Compound; Symmetry; System; Method; Remark; Result; observed
Al7Pt; Fm-3m; -; EAM (force field); -; compression modulus 102 GPa; -
In5GaSb6; C222; -; r2SCAN; -; volume 34.1 Å³/atom; -
SiTa3; I4/mmm; -; HSE06; doubtful; average electron speed at the Fermi level 4.085 10⁵ m/s; -
zirconium carbosulfide MAX phase; -; +1.5% biaxial strain in the (10-10) plane; PBEsol; -; volume 15.3 Å³/atom; unstrained Zr2CS (P63/mmc): volume = 15.12 Å³/atom (diffraction)
AlPPt5; P4/mmm; -; TM; -; computed Eg 0.00 eV; -
BiLi2Na; Immm; -; HSE06; -; ΔHf -0.58 eV/atom; -
Al3Cu2; P-3m1; -; HSE03; -; computed Eg 0.00 eV; -
C2NbV; I41/amd; -; HSE06; doubtful: it includes the strain energy of another functional's geometry; ΔHf -0.54 eV/atom; -
O6Sr2TiZr; C2/m; -0.8% biaxial strain in the (001) plane; r2SCAN; -; "strain-induced change in total energy 1.622 meV atom⁻¹; avg. in-plane stress (+ = tension) -2.540 GPa"; -
FeIr7; Fm-3m; at 15 GPa; SevenNet-l3i5 (machine-learned potential); not the ground state; volume 13.6 Å³/atom; -
MgCd3S2Se2; R3m; at 1.5 GPa; HISS; -; computed direct band gap 2.261 eV; -
RuSn2; I4/mcm; -2% biaxial strain in the (110) plane; PET-OMAD-S (machine-learned potential); -; "strain-induced change in total energy 11.45 meV atom⁻¹; avg. in-plane stress (+ = tension) -4.999 GPa"; -
indium arsenate (InAsO4); I-4; -; MACE-MPA-0 (machine-learned potential); -; volume 20.5 Å³/atom; -
Ge2Si; P3m1; -2.25% biaxial strain in the (0001) plane, other dimensions held; LDA; -; "strain-induced change in total energy 15.18 meV atom⁻¹; avg. in-plane stress (+ = tension) -5.270 GPa"; -
Al4CuNi2; I4/mmm; on the lattice of Ni2CuZn4; r²SCAN+rVV10; -; magnetic moment per atom 0.00 μB per atom; -
FeTl3; P42/mnm; -; r2SCAN; -; "density of states within about 0.4 eV of the Fermi energy 0.533 states/eV per atom; near-EF spin polarization -15.99 %; maximum local spin moment 2.932 Bohr magnetons"; -
Al3Ga3InSb7; R3m; -; PBEsol; -; compression modulus 51 GPa; -
SnGe; P-6m2; -2% uniaxial strain along [0001]; LDA; -; "density of states within about 0.2 eV of the Fermi energy 0.053 states/eV per atom; strain-induced change in total energy 4.203 meV atom⁻¹; uniaxial stress (tension positive) -2.410 GPa"; -
Ba3O2Se4Sr3; C2; -; MACE-MPA-0+D3(BJ) (machine-learned potential); -; ΔHf -2.20 eV/atom; -
Al5P3Se3; Pmm2; -; PBEsol; -; compression modulus 57 GPa; -
nitinol (TiNi); Pmma; on the lattice of TiPd; HISS; -; wavenumber of the lowest-lying optical phonon at the Brillouin zone centre (negative if imaginary) -236.8 cm^-1; -
Br5GaLi4; I4/m; -; PET-OMat-S (machine-learned potential); -; ΔHf -1.42 eV/atom; -
CdF6Si; R-3; -; PET-MAD-S 1.6 (machine-learned potential); -; compression modulus 27 GPa; -
Ge4Mg2SSe3Te2; Cm; -; PBEsol; -; "hole effective mass (harmonic mean over directions) 0.661 m0; Hill-averaged shear modulus GH 25.23 GPa; VRH-averaged elastic modulus E 63.69 GPa; maximum zone-centre phonon frequency ω_max of the modelled cell 256.1 cm^-1; Poisson's ratio (Voigt–Reuss–Hill average) 0.262; polycrystalline longitudinal sound velocity 3.852 km s⁻¹"; -